Computed values

F3 In1 O3 W1 (R3) by G0W0 with the Bethe-Salpeter equation (from r²SCAN) → energy of the lowest direct exciton by G0W0 and the Bethe-Salpeter equation 4.53 eV, calculated binding energy of the exciton that the optical gap counts 2.30 eV
sodium tin fluoride (Na3SnF5) (P2/m) by DFT-r2SCAN → magnetic moment 0.00 μB/atom
La5Ni2Al3 intermetallic (Cmcm) by DFT-r2SCAN → density 5.78 g/cm³, energy above competing phases 1 meV/atom, cohesive energy 4.39 eV/atom, states at Fermi level 0.84 per eV per atom
B2 Hf1 O6 Sr1 (R-3) by DFT-r2SCAN → density 5.25 g/cm³, energy above competing phases -14 meV/atom, cohesive energy 6.96 eV/atom
LiZrPtIn intermetallic (F-43m) by optB86b-vdW → density 9.87 g/cm³
holmium ruthenium boride (HoRu3B2) (P6/mmm) by DFT-PBE → volume 13.2 Å³/atom [measured: volume = 13.01 Å³/atom (diffraction)]
Cr1 Na1 O5 S1 (C2/c) by DFT-r2SCAN → density 3.50 g/cm³, energy above competing phases 142 meV/atom, cohesive energy 4.57 eV/atom
cesium zinc sulfide (Cs2Zn3S4) (Ccce) by DFT-HSE06 → calculated least direct gap 3.88 eV, density 4.14 g/cm³, energy above competing phases -29 meV/atom [measured: Cs2Zn3S4 (Cs2Mn3S4 type, Ibam): density = 4.22 g/cm³ (directly measured density)]
lanthanum gallium bromide (La3GaBr3) (Pm-3m) by DFT-PBE → volume 33.2 Å³/atom [measured: volume = 32.03 Å³/atom (diffraction)]
hafnium titanium oxide (HfTi2O6) (P312) by r²SCANh → volume 10.8 Å³/atom
L12 Pt3Zn by DFT-PBE → calculated band gap 0.00 eV
KNaTeO3·3H2O (P31c) by r²SCAN+rVV10 → calculated band gap 4.54 eV
NbAu3 intermetallic (Cmcm) by DFT-r2SCAN → magnetic moment 0.00 μB/atom
Tl3SbS3 (R3m) by DFT-r2SCAN → shear modulus 8 GPa, Young's modulus 21 GPa
magnesium chromium oxide (MgCr3O4) (P-43n) by DFT-HSE06 → calculated least direct gap 3.28 eV, density 4.70 g/cm³, energy above competing phases 114 meV/atom
lithium barium indium antimonide (LiBaInSb2) (I-4m2) by HSEsol → magnetic moment 0.00 μB/atom